L12 Pt3Cr in Pm-3m, no. 221, +1.5% biaxial strain parallel to (110) by WC -> density of states within about 0.2 eV of the Fermi energy 1.220 states/eV per atom, mean Fermi velocity ⟨v_F⟩ 3.164 10⁵ m/s, spin polarization near E_F 56.46 %, maximum spin magnetic moment on a single atom 2.691 μB; vs experimental value: unstrained Pt3Cr (Pm-3m): ordered moment 2.88 μB (for Cr, polarized neutron diffraction)
Ta4Mo3 in I4/mmm by EAM (force field) -> bulk modulus B_0 213 GPa
Cd3HgS2Se2 in R3m, no. 160 by LAK (remark: doubtful: it includes the strain energy of another functional's geometry) -> formation energy per atom -0.67 eV per atom
V2TaC2 in Immm, no. 71 by PET-MAD-S 1.6 (machine-learned potential) -> bulk modulus B_0 222 GPa
In2Co2Ir2FeMn in I222, no. 23 by DFT (PBEsol) -> density of states within about 0.4 eV of the Fermi energy 0.620 states/eV per atom, spin polarization near E_F 2.11 %, maximum spin magnetic moment on a single atom 3.106 μB, energy relative to the P-4m2 ordering with 100% unlike pairs 19.94 meV per atom
MoTlOCl4 in C2 by r²SCAN+rVV10 -> formation energy per atom -1.43 eV per atom
PbHf3In4Te4 in Pm, no. 6 by DFT (r2SCAN) (remark: doubtful: it includes the strain energy of another functional's geometry) -> formation energy per atom -0.04 eV per atom
Sc2PAlO6 in R3, no. 146 by DFT (PBEsol) -> mean atomic volume 11.2 Å³/atom
Ni4PtCo2Mn in P4/mmm, no. 123 by vdW-DF2 -> density of states within about 0.2 eV of the Fermi energy 1.284 states/eV per atom, spin polarization near E_F -41.26 %, maximum spin magnetic moment on a single atom 2.881 μB
B5AlP5As in P3m1, -3% uniaxial strain along [11-20] by GFN1-xTB (tight binding) -> computed band-gap energy 0.30 eV
ordered MnGa0.5Al0.5 in P4/mmm, no. 123 by DFT (LDA) -> density of states within about 0.2 eV of the Fermi energy 0.853 states/eV per atom, mean Fermi velocity ⟨v_F⟩ 2.244 10⁵ m/s, spin polarization near E_F -54.84 %, maximum spin magnetic moment on a single atom 1.991 μB
PbHg2SiP4 in I-4, no. 82 by MS2 -> computed band-gap energy 0.21 eV